DFT results

We ran SevenNet-l3i5 (machine-learned potential) on LaAg [Pnma] and found that its cell volume per atom is 29 Å^3/atom. Experiment gives LaAg (Pm-3m) a volume of 26.58 Å³/atom (diffraction). We ran MACE-MPA-0+D3(BJ) (machine-learned potential) on cubic LiNbIrAl [F$\bar{4}$3m] and found that its cell volume per atom is 14 Å^3/atom. When cubic Sc$_4$P$_3$Se [Pm$\bar{3}$m] is calculated with HSEsol, the cell volume per atom is 18 Å^3/atom. When trigonal BaSrMgH$_6$ [P3m1] is calculated with r2SCAN+D3(BJ), the cell volume per atom is 13 Å^3/atom. We ran DFT-r2SCAN on monoclinic Ta$_2$PdNiSi$_4$ [Pm] and found that its cell volume per atom is 15 Å^3/atom. We ran rVV10 on TiCo2Se3 [P21/m] and found that its cell volume per atom is 19 Å^3/atom. When orthorhombic MoWCo$_4$Ni$_2$ [Cmmm] is calculated with DFT (LDA), the cell volume per atom is 11 Å^3/atom. When cubic magnesium silicide [Fm$\bar{3}$m] is calculated with r2SCAN0, the cell volume per atom is 21 Å^3/atom. In the lab, it shows a volume of 21.34 Å³/atom (diffraction). We ran DFT-HSE06 on orthorhombic BaPdS$_2$ [Cmcm] and found that its cell volume per atom is 26 Å^3/atom. When rhombohedral CoAg$_2$Cu [R3m] is calculated with EAM (force field), the cell volume per atom is 15 Å^3/atom. We ran r2SCAN+D3(BJ) on MgSnAt4 [C2/m] and found that its cell volume per atom is 41 Å^3/atom. We ran PET-MAD-S 1.6 (machine-learned potential) on orthorhombic MgScPt [Pnma] and found that its cell volume per atom is 19 Å^3/atom. When trigonal SrMgZn$_2$Ge$_2$ [P$\bar{3}$m1] is calculated with DFT-r2SCAN, the cell volume per atom is 21 Å^3/atom. We ran r2SCAN+rVV10 on cubic La$_3$CePt$_{16}$In$_4$ [P$\bar{4}$3m] and found that its cell volume per atom is 19 Å^3/atom. When tetragonal Pb$_2$BaBN$_3$ [P4/mmm] is calculated with WC, the cell volume per atom is 19 Å^3/atom. We ran DFT-r2SCAN on tetragonal HfTe$_4$ [P4/mcc] and found that its cell volume per atom is 32 Å^3/atom. When cubic Rb2LiHgF6 [Fm-3m, no. 225] is calculated with DFT-PBEsol, the cell volume per atom is 15 Å^3/atom. We ran DFT-PBEsol on Mg2CuInS4 [I-42m] and found that its cell volume per atom is 22 Å^3/atom. We ran DFT-r2SCAN on hexagonal Ni$_6$Zn$_2$Ge [P$\bar{6}$2m] and found that its cell volume per atom is 11 Å^3/atom. We ran PET-OMat-S (machine-learned potential) on monoclinic LaY$_5$C$_3$Se$_3$ [Cm] and found that its cell volume per atom is 21 Å^3/atom. We ran PET-OMat-S (machine-learned potential) on monoclinic Ag$_4$PtCu$_3$ [C2/m] and found that its cell volume per atom is 15 Å^3/atom. When full-Heusler TiRu$_2$Si is calculated with DFT-r2SCAN, the cell volume per atom is 13 Å^3/atom. When tetragonal Ti$_2$MoP$_2$ [P4/mbm] is calculated with r2SCAN-L, the cell volume per atom is 14 Å^3/atom. When monoclinic Sc$_4$Au$_2$HgAl [C2/m] is calculated with DFT-PBEsol, the cell volume per atom is 19 Å^3/atom.